Formula  Space group  System  Functional  Remark  Result  expt.
Heusler TiCo2Al  Fm-3m  -  optB86b-vdW  -  density of states within about 0.4 eV of the Fermi energy 0.598 states/eV per atom; spin polarisation in the vicinity of the Fermi level 36.82 %; highest spin moment of any atom 0.557 μB  ordered moment = 0.35 μB (for Co)
monoclinic Ag5 Mg5 Zn2  C2/m, #12  -  DFT-PBEsol  -  density of states within about 0.4 eV of the Fermi energy 0.303 states/eV per atom  -
L12 FePd3  -  -  DFT-HSE06  -  density of states within about 0.4 eV of the Fermi energy 0.400 states/eV per atom; spin polarisation in the vicinity of the Fermi level -30.03 %; highest spin moment of any atom 3.847 μB  ordered moment = 3 μB (Cu3Au (L1_2) type, ordered, for Fe, extrapolated to 0 K, neutron diffraction and magnetization)
hexagonal Sb3 Se1 Zr5  P63/mcm, #193  neutral selenium self-interstitial (Se_i), 36-atom simulation cell  DFT-PBEsol  -  density of states within about 0.4 eV of the Fermi energy 0.571 states/eV per atom  -
orthorhombic Ga1 Ir16 Nb4 Si11 Y8  Imm2, #44  -  r2SCAN-L  -  density of states within about 0.4 eV of the Fermi energy 0.571 states/eV per atom  -
tetragonal Ag5 In1 Sn1  P4/mmm, #123  neutral tin-site vacancy (V_Sn), 28-atom simulation cell  TM  doubtful  density of states within about 0.4 eV of the Fermi energy 0.366 states/eV per atom  -
trigonal Co7 Rh4 Ru3  P3m1, #156  manganese atom occupying a cobalt lattice site (Mn_Co) (site 1 of 7), 4.76% Mn doping  DFT-r2SCAN  -  density of states within about 0.4 eV of the Fermi energy 1.023 states/eV per atom; spin polarisation in the vicinity of the Fermi level -20.08 %; total spin magnetic moment of the cell 40.22 μB; highest spin moment of any atom 3.378 μB  -
C15 NbCr2  Fd-3m, #227  hafnium atom occupying a chromium lattice site (Hf_Cr), 6.25% Hf doping  v2-sregTM  -  density of states within about 0.4 eV of the Fermi energy 0.973 states/eV per atom  -
tetragonal ordered ScP0.5As0.5  P4/mmm, #123  neutral lithium interstitial (Li_i), 32-atom simulation cell  v2-sregTM  -  density of states within about 0.4 eV of the Fermi energy 0.155 states/eV per atom  -
tetragonal Al8 Cu1 Ir2 Pt1  P422, #89  neutral iridium-site vacancy (V_Ir) (next to 8 Al and 2 Pt), 24-atom simulation cell  DFT-PBEsol  -  density of states within about 0.4 eV of the Fermi energy 0.408 states/eV per atom  -
trigonal Pt5 S5 Se4 Te1  P3m1, #156  neutral selenium-site vacancy (V_Se) (site 4 of 4), 45-atom simulation cell  rVV10  -  density of states within about 0.4 eV of the Fermi energy 0.329 states/eV per atom  -
tetragonal Ca1 Ir1 La1 Sr2  P4/mmm, #123  neutral strontium-site vacancy (V_Sr), 30-atom simulation cell  vdW-DF  -  density of states within about 0.4 eV of the Fermi energy 0.867 states/eV per atom  -